* WC-type vanadium carbide: GGA-PBEsol net spin moment 0.3 μB per atom
* Ti2N2O in Cmc21, uniaxial [100] strain of -4.5%: vdW-DF-cx calculated bandgap energy 2.1 eV
* Mg2SbBr in R3m: DFT-LDA bulk modulus 24 GPa
* Zn2SSe in P-4m2: rev-vdW-DF2 lowest Γ-point phonon frequency excluding acoustic modes (imaginary reported as negative) 60.25 cm^-1
* Fe3Co4Pt in I4/mmm: EAM (force field) (remark: doubtful: it relaxed to a cell whose proportions differ from the given one's by over 8%) modulus of rigidity (Hill average) 77.39 GPa, aggregate Young's modulus Y (VRH) 207.8 GPa, elastic stiffness constant C11 369.5 GPa, elastic stiffness constant C12 97.98 GPa, elastic stiffness constant C13 196.3 GPa, elastic stiffness constant C33 261.0 GPa
* LiIn in Pm-3m: CHGNet 0.3.0 (machine-learned potential) V/N 20 Å^3/atom; vs measured: LiIn (Fd-3m): volume 19.53 Å³/atom (diffraction)
* Ge6SSe2Te3 in C2/m: GGA-PBE (remark: doubtful: it includes the strain energy of another functional's geometry) formation enthalpy -0.1 eV per atom
* CoNi2Al3 in P2/m: DFT-LDA (remark: doubtful: it includes the strain energy of another functional's geometry) energy per atom referenced to the P21/m atomic arrangement 2.679 meV atom⁻¹
* In2GaAl2Sb5 in Cm: rSCAN mh* (harmonic average over directions) 0.111 mₑ
* YTaO4 (yttrium tantalate) in P-4m2: PW91 formation enthalpy -3.2 eV per atom; vs measured: YTaO4 (M' monoclinic, P2/c): formation enthalpy -2067 kJ/mol (powder, 298 K, oxide melt solution calorimetry with literature oxide enthalpies)
* SiC (silicon carbide) in Amm2, (001) biaxial strain, ε∥ = +3%, ε⊥ = 0: GGA-PBEsol lowest Γ-point phonon frequency excluding acoustic modes (imaginary reported as negative) 191.5 cm^-1
* Pt3CoGe2Si2 in Pm: MACE-MPA-0 (machine-learned potential) formation enthalpy -0.5 eV per atom
* HfSeTe in P21/m: optB86b-vdW calculated bandgap energy 0.0 eV
* SnGeSi2O8 in C2/m: GGA-PBEsol (remark: without LO-TO splitting) top zone-centre optical mode 846 cm^-1
* thiospinel CuV2S4, ε_biax = -1% in the (110) plane: GGA-PBEsol crystallographic density Dx 4.290 g cm⁻³, average nearest-neighbor distance 2.241 Å, distance from sulfur to the closest atom in its first coordination shell 2.189 Å, maximum first-shell bond length around sulfur 2.372 Å, out-of-plane strain ε⊥ for the (110) orientation 1.465 %; vs measured: unstrained CuV2S4 (spinel, Fd-3m): density 4.12 g/cm³ (X-ray density)
* chalcopyrite zinc germanium phosphide in I-42d: r²SCAN length of lattice vector a 5.444 Å, cell length c 10.72 Å, crystallographic density Dx 4.178 g cm⁻³, average nearest-neighbor distance 2.339 Å; vs measured: a = 5.465, c = 10.708 Å (chalcopyrite, single crystal), density 4.17 g/cm³ (chalcopyrite)
* AgCu2Al in P3m1: GGA-PBEsol length of lattice vector a 4.230 Å, cell length c 10.47 Å, crystallographic density Dx 8.045 g cm⁻³, average nearest-neighbor distance 2.520 Å, distance from silver to the closest atom in its first coordination shell 2.581 Å, maximum first-shell bond length around silver 3.137 Å
* Mn6PbGaC2 in P4/mmm: GGA-PBE crystallographic density Dx 8.857 g cm⁻³, average nearest-neighbor distance 2.096 Å, length of lattice vector a 3.874 Å, cell length c 7.878 Å, average Pb-site bond length (12 nearest neighbors) 2.841 Å
* A15 V3Sb in Pm-3n: DFT-LDA (remark: doubtful: it includes the strain energy of another functional's geometry) formation enthalpy -0.2 eV per atom
* copper(I) bromide-IV, (001) biaxial strain, ε∥ = +2.25%, ε⊥ = 0: PBE+D3(BJ) (remark: doubtful: a control may not isolate what it is meant to, or may not be quite as described) average nearest-neighbor distance 2.515 Å, distance from copper to the closest atom in its first coordination shell 2.515 Å
* cubic CaMoO3, at a pressure of 2 GPa: DFT-LDA V/N 12 Å^3/atom; vs measured: CaMoO3 (Pnma) at ambient pressure: volume 11.84 Å³/atom (diffraction)
* Ta2MoVC4 in R-3m, ε_biax = +1.5% in the (0001) plane: GGA-PBEsol calculated bandgap energy 0.0 eV
* WAl in Cmmm: PET-OMat-S (machine-learned potential) formation enthalpy 0.0 eV per atom
* Ga2TeSe in R3m, -1.5% biaxial strain in the (0001) plane: MACE-MPA-0+D3(BJ) (machine-learned potential) strain energy 3.226 meV atom⁻¹, mean in-plane normal stress in the tension-positive convention -1.297 GPa
* ordered Sn0.25Si0.25Ge0.5 in C2/m, ε_biax = -1% in the (001) plane: GGA-PBE length of lattice vector a 13.74 Å, cell parameter along the b axis 4.120 Å, cell length c 7.260 Å, crystallographic density Dx 4.786 g cm⁻³, average nearest-neighbor distance 2.475 Å, distance from germanium to the closest atom in its first coordination shell 2.414 Å
* TiVS2Se2 in P3m1: PBE+D3(BJ) V/N 19 Å^3/atom
* pyrochlore lutetium titanate, ε_biax = -1% in the (001) plane: GGA-PBEsol V/N 11 Å^3/atom
* Ba2HgAl2O6 in R-3m: GGA-PBEsol calculated minimum direct band gap 0.926 eV
* rock-salt zinc telluride in Fm-3m: revPBE formation enthalpy -0.2 eV per atom; vs measured: ZnTe (F-43m): formation enthalpy -28.1 kcal/mol (298 K)
* alpha-Ti in P63/mmc: rev-vdW-DF2 density of states within about 0.2 eV of the Fermi energy 1.086 states/eV per atom, mean Fermi speed 2.727 10⁵ m/s, modulus of rigidity (Hill average) 39.67 GPa, aggregate Young's modulus Y (VRH) 107.0 GPa, elastic stiffness constant C11 170.3 GPa, elastic stiffness constant C12 98.27 GPa; vs measured: shear modulus 44 GPa, Young's modulus 105 GPa (293 K), C11 160 GPa (α (hcp), single crystal, 298 K), C12 92 GPa (α, hexagonal close-packed, single crystal, 298 K, adiabatic)
* ordered Sn0.5Ge2.5N4 in Pm, ε_biax = +2.4% in the (001) plane: PET-OMat-S (machine-learned potential) strain energy 12.17 meV atom⁻¹, mean in-plane normal stress in the tension-positive convention 5.913 GPa
* HfGeO4 in P-4m2, at 3 GPa: GGA-PBE (remark: without LO-TO splitting) top zone-centre optical mode 722 cm^-1